Computed values

With DFT-HSE06, we obtain for Ca3PN (Pnma) a calculated least direct gap of 2.10 eV. Calculations on BaNH (I4mm) with DFT-HSE06 yield a calculated least direct gap of 2.69 eV. Calculations on Ba2CdO2S (R3m) with DFT-HSE06 yield a calculated least direct gap of 3.11 eV. Calculations on PdPtS<sub>2</sub> (Pmmm) with HSEsol yield a calculated least direct gap of 1.28 eV, a calculated band gap with spin-orbit coupling of 0.98 eV, a density of 8.33 g/cm³ and an energy above competing phases of 1 meV/atom. Calculations on hexagonal LiZnSb with DFT-r2SCAN yield a calculated least direct gap of 0.81 eV. With DFT-HSE06, we obtain for CsLiWS<sub>4</sub> (I-4) a calculated least direct gap of 2.95 eV. With DFT-HSE06, we obtain for NdCuW<sub>2</sub>O<sub>8</sub> (P-1) (remark: 4f levels left out) a calculated least direct gap of 2.85 eV. Calculations on CsLiCd<sub>3</sub>O<sub>4</sub> (Cm) with DFT-r2SCAN yield a calculated least direct gap of 1.43 eV. Calculations on Mg<sub>3</sub>Sb<sub>2</sub> (P-3m1) with DFT-HSE06 yield a calculated least direct gap of 1.78 eV. With DFT-HSE06, we obtain for Li<sub>2</sub>Zn(CO<sub>3</sub>)<sub>2</sub> (R-3) a calculated least direct gap of 6.57 eV. With DFT-HSE06, we obtain for InRe<sub>3</sub>Se<sub>4</sub>Br<sub>2</sub> (P-1) a calculated least direct gap of 1.90 eV. Calculations on arsenopyrite-type FeAsSe with DFT-HSE06 yield a calculated least direct gap of 1.30 eV. Experimentally, it has a band gap of 0.6 eV (arsenopyrite type, ceramic, thermal gap, from resistivity at 600-900 K, resistivity vs temperature). With DFT-HSE06, we obtain for Ca<sub>2</sub>GeO<sub>4</sub> (Pnma) a calculated least direct gap of 5.55 eV. Calculations on wurtzite-stannite Cu<sub>2</sub>CdGeS<sub>4</sub> with DFT-PBE yield a calculated least direct gap of 0.31 eV. Measurements on it find a band gap of 2.05 eV (orthorhombic wurtzite-like, quoted from earlier experiment). Calculations on RbSn2Cl5 (I4/mcm) with DFT-HSE06 yield a calculated least direct gap of 3.88 eV. Calculations on Mg<sub>2</sub>MnO<sub>3</sub> (I4/mmm) with r²SCAN+U yield a calculated least direct gap of 3.28 eV. With DFT-HSE06, we obtain for CsRb<sub>2</sub>As (Fm-3m) a calculated least direct gap of 1.64 eV. With DFT-HSE06, we obtain for Cs<sub>2</sub>GeBr<sub>6</sub> (Fm-3m) a calculated least direct gap of 2.17 eV and a density of 4.09 g/cm³. Calculations on Mg2BeF6 (P21) with DFT-PBE yield a calculated least direct gap of 7.02 eV. With DFT-HSE06, we obtain for Pb<sub>4</sub>Hg<sub>3</sub>Br<sub>10</sub> (I422) a calculated least direct gap of 2.15 eV. Calculations on In<sub>2</sub>TiBr<sub>6</sub> (P-31m) with DFT-HSE06 yield a calculated least direct gap of 0.98 eV. With DFT-HSE06, we obtain for Tl5In3Se8 (P-42m) a calculated least direct gap of 1.11 eV. With DFT-HSE06, we obtain for RbAlSe<sub>2</sub> (I-42d) a calculated least direct gap of 3.71 eV. With DFT-r2SCAN, we obtain for LiCrSiO<sub>4</sub> (Imma) a calculated least direct gap of 3.35 eV. With r²SCANh, we obtain for ZnAl<sub>2</sub>S<sub>4</sub> (R3m) a calculated least direct gap of 1.87 eV, a density of 2.99 g/cm³ and an energy above competing phases of 125 meV/atom. Measurements on ZnAl2S4 (P63mc) find a density of 2.6 g/cm³. Calculations on Cs<sub>2</sub>PdBr<sub>4</sub> (I4/mmm) with DFT-HSE06 yield a calculated least direct gap of 2.86 eV. With DFT-HSE06, we obtain for double perovskite LiLa<sub>2</sub>NbO<sub>6</sub> a calculated least direct gap of 5.17 eV. With DFT-HSE06, we obtain for HgCd(CN)<sub>4</sub> (P-43m) a calculated least direct gap of 7.56 eV. Calculations on Tl<sub>2</sub>AgSbS<sub>4</sub> (C2/c) with DFT-HSE06 yield a calculated least direct gap of 2.47 eV. With r²SCANh, we obtain for Ca3Al2O6 (R-3c) a calculated least direct gap of 6.43 eV and a density of 3.72 g/cm³. When Ca3Al2O6 (cubic, Pa-3) is measured, the density is 3 g/cm³ (theoretical). With DFT-HSE06, we obtain for Cd<sub>2</sub>InGe<sub>2</sub>N<sub>5</sub> (C222<sub>1</sub>) a calculated least direct gap of 1.59 eV. Calculations on BiSc<sub>2</sub>Se<sub>3</sub>I<sub>3</sub> (Pmmn) with r²SCAN+D4 yield a calculated least direct gap of 2.18 eV.